Computed values

r2SCAN+SOC gives monoclinic In$_4$SSe [C2/m] (under biaxial strain of +2% in the (001) plane) a mean atomic volume of 26.9 Å^3/atom.
MS2 gives tetragonal CdBe$_4$S$_4$Se [I$\bar{4}$m2] a calculated smallest valence-to-conduction band gap at the same k-point of 3.239 eV.
r2SCAN gives ZnGa2SnN4 [I-4] a formation energy of -0.36 eV atom⁻¹.
HSE06 gives AgAlSe2 [P3m1] (+1.5% uniaxial strain along [1-100]) (remark: without LO-TO splitting) a highest-frequency Γ mode without LO–TO splitting of 365 cm^-1.
r2SCAN gives RbK3I4Br2Cl2 [P1] (remark: doubtful) a directionally averaged hole effective mass (harmonic mean) of 2.076 mₑ.
HISS gives cubic SrGeCl$_6$ [Fm$\bar{3}$m] (remark: without LO-TO splitting) a highest-frequency Γ mode without LO–TO splitting of 360 cm^-1.
rev-vdW-DF2 gives orthorhombic Hf$_2$CuAl [Amm2] (remark: doubtful: it includes the strain energy of another functional's geometry) a formation energy of -0.24 eV atom⁻¹.
r2SCAN gives AgNi2In [P63/mmc] (on the lattice of MgNi2In) an intrinsic resistivity at 300 K of 12.2 μΩ-cm.
evGW0@PBEsol predicts that orthorhombic InGa$_2$AlP$_4$ [Pmm2] has a calculated energy band gap of 2.13 eV.
PET-OMAD-S (machine-learned potential) gives Ti2Ni [I4/mmm] (remark: without LO-TO splitting) a highest-frequency Γ mode without LO–TO splitting of 319 cm^-1.
r2SCAN0 gives In6P4SbAs [Cm] (-3% biaxial strain in the (010) plane) a calculated smallest valence-to-conduction band gap at the same k-point of 1.490 eV.
PBEsol predicts that Ta2WMoC4 [Pmm2] (on the lattice of Ta2WMoN4) has an intrinsic resistivity at 300 K of 42.6 μΩ-cm.
PBEsol predicts that Ru4Zn2GaGe [P4/mmm] has a N(E) within ~0.2 eV of E$_F$ of 1.068 states/eV per atom, a G$_{VRH}$ of 97.62 GPa, an aggregate Young's modulus Y (VRH) of 256.1 GPa, an elastic stiffness c11 of 381.3 GPa, an elastic stiffness c12 of 115.9 GPa and an elastic stiffness c13 of 184.8 GPa.
PBEsol predicts that tetragonal ZrCo$_2$Zn [I4/mmm] (using the VCo$_2$Zn cell parameters) (remark: without LO-TO splitting) has a highest-frequency Γ mode without LO–TO splitting of 306 cm^-1.
r2SCAN gives rhombohedral BaSrIrGa [R3m] (remark: doubtful) a phonon-limited basal-plane resistivity at room temperature of 68.30 μΩ-cm, a phonon-limited electrical resistivity ρ$_c$ at room temperature of 147.1 μΩ-cm, an electron-phonon mass enhancement parameter λ of 0.262 and a mean free path l$_e$ of conduction electrons at room temperature of 6.558 nm.
PET-MAD-S 1.6 (machine-learned potential) gives Cu2SnS3 [Cc] (at 6 GPa) a mean atomic volume of 18.6 Å^3/atom. In the lab, Cu2SnS3 (Cc) at ambient pressure shows a volume of 20.06 Å³/atom (293 K, diffraction).
r2SCAN+D3(BJ) predicts that kawazulite (Bi$_2$Te$_2$Se) (under uniaxial strain of +3% in the [1$\bar{1}$00] direction) has a lowest zone-center optical phonon frequency (negative if imaginary) of 35.84 cm^-1.
evGW@r2SCAN gives LaAlBr6 [Fm-3m] a calculated energy band gap of 5.76 eV.
EAM (force field) predicts that orthorhombic Mo$_2$PtCu [Pmm2] has a lowest zone-center optical phonon frequency (negative if imaginary) of 55.20 cm^-1.
rVV10 gives orthorhombic diantimony trisulfide (+2% axial strain along [001] at fixed cross-section) a strain energy E$_s$ of 1.430 meV/atom and a stress along the uniaxial loading direction (positive for tension) of 0.854 GPa.
PBEsol predicts that tetragonal Ca$_4$Cd$_4$SiGe$_3$ [I4mm] has a lowest zone-center optical phonon frequency (negative if imaginary) of 76.64 cm^-1.
PET-OMAD-S (machine-learned potential) predicts that orthorhombic La$_2$CdSi$_2$ [Immm] (remark: without LO-TO splitting) has a highest-frequency Γ mode without LO–TO splitting of 356 cm^-1.
optB88-vdW gives tetragonal AlBAs$_2$ [P$\bar{4}$m2] (under biaxial strain of +0.75% in the (001) plane) a strain energy E$_s$ of 1.059 meV/atom and a mean biaxial stress (tension positive) of 1.203 GPa.
PBEsol gives orthorhombic Ta$_3$NbRu$_4$ [Imm2] a B$_0$ of 268 GPa.